First-principles data

Compound; Space group; Case; Theory; Remark; Magnetic moment [μB per atom]; lab value
FeGeSi; Ima2; AFM, alternating (110) planes; DFT-LDA; -; 0.00; -
cubic OV; -; (110) plane strained biaxially by -1.5%; AM05; -; 0.00; -
MnBi; P63/mmc; +2.4% biaxial strain in the (0001) plane; GGA-PBEsol; -; 1.69; unstrained MnBi (P63/mmc): saturation moment per atom 1.98 μB (0 K)
L21 GaMnNi2; -; +0.75% [111] uniaxial strain; GGA-PBE; -; 1.02; unstrained GaMnNi2 (Fm-3m): saturation moment per atom 1.05 μB
SrTi2HfO6; R32; at 6 GPa; HSE; -; 0.20; -
FeLa2O6Ti; P4/mmm; P = 5 GPa; GGA-PBE; -; 0.14; -
NaNiO4P; Pnma; -; PBE+U; -; 0.00; -
Au3Co3Ru2; P4mm; uniaxially strained by +2% along [100], zero transverse strain; GGA-PBEsol; -; 0.95; -
Cd8PdV3; P4/mmm; -; GGA-PBEsol; not the ground state; 0.71; -
EuZn2CSe; P3m1; -2% biaxial strain in the (0001) plane; GGA-PBE; -; 1.40; -
Co2Ge6Mn3Ru; Cmmm; -; GGA-PBEsol; -; 0.46; -
C14 Fe2Sc; -; (10-10) plane strained biaxially by -1%; GGA-PBEsol; -; 0.77; Fe2Sc (P63/mmc): net moment 0.773 μB/atom (at 4 K, from magnetisation isotherms, on a powder)
1T-VTe2; P-3m1; -; PBE+D3(BJ); -; 0.24; -
I2MoP2V; P-6m2; -; GGA-PBEsol; doubtful; 0.38; -
AlCo2Fe; Cmmm; -; PBE+D2; -; 1.24; AlCo2Fe (Heusler, Fm-3m): saturation moment per atom 1.3 μB (polycrystal, 4.2 K, SQUID magnetometry)
Co2La4NiO10; I4/mmm; -; r²SCAN; -; 0.12; -